Simulation summary

1. RhSe₂ (rhodium diselenide) (Pnma, orthorhombic): r²SCAN cell volume per atom 20 Å³/atom [measured: RhSe2 (Pa-3): volume = 17.84 Å³/atom (diffraction)]
2. Ba2OI2 (Ibam): r2SCAN+rVV10 mean on-site force constant Φii of Ba 85 N/m, mean on-site force constant Φii of O 92 N/m, mean on-site force constant Φii of I 35 N/m